DFT results

When the (11-20) surface of HgSnN2 (space group P3m1) (3.5 Å film) is calculated with DFT-PBEsol (remark: doubtful), the work function Φ is 5.0 eV.
We ran DFT (LDA) on neutral S on the Ga site in beta-GaS (space group P6_3/mmc) (32-atom supercell) and found that its computed widest band gap in the vicinity of the Fermi level is 0.986 eV and its computed HOMO-LUMO gap is 0.145 eV. In experiments on undoped GaS (beta polytype, hexagonal, P63/mmc), the band gap is 2.53 eV (300 K, photomodulated reflectance).
We ran SevenNet-l3i5+D3(BJ) (machine-learned potential) on Ga3AlIn2Y2O12 (space group R3) and found that its Hill-averaged shear modulus GH is 68.28 GPa, its Young's modulus (Voigt–Reuss–Hill average) is 180.8 GPa, its elastic tensor component C11 is 296.7 GPa, its elastic tensor component C12 is 157.0 GPa, its elastic tensor component C13 is 111.7 GPa and its elastic tensor component C33 is 221.4 GPa.
When W2VGe2Si4 (space group Fmmm) is calculated with DFT-PBE, the lattice constant a is 4.588 Å, the cell length b is 7.971 Å, the c is 13.81 Å, the density ρ is 8.893 g/cm^3, the mean nearest-neighbour distance is 2.619 Å and the minimum atomic pair distance r_min is 2.601 Å.
We ran DFT-PBE on the (110) surface of fluorite-type CoSi2 (space group Fm-3m) (7.5 Å film) and found that its work function Φ is 5.0 eV. When CoSi2 (Fm-3m) is measured, the work function is 4.4 eV (approximate mid-value of reported values).
When a neutral missing Ta atom in MoTaS4 (space group P-6m2) (24-atom supercell) is calculated with r2SCAN+rVV10, the DOS within ~0.4 eV of EF is 0.275 states/eV per atom.
We ran r2SCAN+rVV10 on Ir3LaB2 (space group P6/mmm) and found that its DOS within ~0.4 eV of EF is 0.349 states/eV per atom.
When ordered AlAs0.25Sb0.75 (space group Cm) is calculated with SevenNet-0 (machine-learned potential), the θD from the mean sound velocity is 241.2 K.
We ran DFT-PBEsol on Ge4SnSiN8 (space group Pm) and found that its energy of mixing ΔE_mix (reference states: Ge2SiN4 and Ge2SnN4, both in space group P21/m) is 38.21 meV/atom.
When a sheet of AgAlCl4 (space group C2/m) (4 layers) is calculated with HSE06@PBE, the CBM depth below vacuum is 3.2 eV.
We ran SevenNet-0 (machine-learned potential) on PbSnNi3S2 (space group R-3m) and found that its ΔEf is -0.4 eV atom⁻¹.
We ran DFT-PBE on AlGaO3 (space group P-1) and found that its computed widest band gap in the vicinity of the Fermi level is 3.067 eV and its computed HOMO-LUMO gap is 3.067 eV. In the lab, AlGaO3 (alloy, R-3c) shows a band gap of 6.45 eV (film, XPS energy-loss onset).
When the (100) surface of Ni2Al5 (space group C2/m) (4.4 Å film) is calculated with DFT (LDA) (remark: doubtful: it includes the strain energy of another functional's geometry), the surface formation energy is 1.5 J/m^2.
When CdSnS3 (space group R-3) is calculated with MACE-MPA-0 (machine-learned potential) (remark: without LO-TO splitting), the maximum zone-center phonon frequency (no LO-TO splitting) is 312 cm-1.
We ran HSEsol on MgSiO3 (space group C2/m) and found that its computed widest band gap in the vicinity of the Fermi level is 6.428 eV and its computed HOMO-LUMO gap is 6.428 eV. When MgSiO3 (enstatite, Pbca) is measured, the band gap is 8.8 eV (300 K, normal-incidence specular reflectance).
When a (11-20)-oriented Zn4MnSe5 surface (space group R3m) (film 8.2 angstroms in thickness) is calculated with DFT-PBE, the net magnetic moment μ is 0.5 Bohr magnetons per atom.
We ran vdW-DF-cx on PtSnS4 (space group P2/m) and found that its direction-averaged hole mass mh (harmonic mean) is 0.438 m₀.
When MoWS2Se2 (space group Cm) is calculated with HSE06@PBE, the computed widest band gap in the vicinity of the Fermi level is 1.234 eV and the computed HOMO-LUMO gap is 1.234 eV. As measured, MoWS2Se2 (alloy, P63/mmc) has an optical gap of 1.74 eV (nanostructure, UV-Vis absorbance).
When ZrO2 (space group P4_2/nmc) is calculated with DFT-PBE, the average volume per atom is 12 Å^3/atom. In experiments on ZrO2 (P42/nmc), the volume is 11.16 Å³/atom (diffraction).
When a nanosheet of WSSe (space group Cm) (1 layer thick) is calculated with PBE+D3(BJ) (remark: doubtful), the valence band maximum below the vacuum level is 5.5 eV.
We ran DFT (LDA) on Cu4CoIrMoW (space group Amm2) (remark: doubtful: it includes the strain energy of another functional's geometry) and found that its ΔEf is 0.2 eV atom⁻¹.
When CdCl2 (space group R-3m) is calculated with HSE06@PBE, the computed direct gap Eg,dir is 4.949 eV. When it is measured, the band gap is 6.4 eV (single crystal, near-normal-incidence reflectance).
We ran DFT-PBEsol on a neutral missing Te atom (site 3 of 6) in a sheet of InScSb2Te6 (20-atom supercell) and found that its computed HOMO-LUMO gap is 0.000 eV.
When GaIn2N2As (space group Imm2) is calculated with DFT-r2SCAN, the DOS within ~0.2 eV of EF is 0.146 states/eV per atom.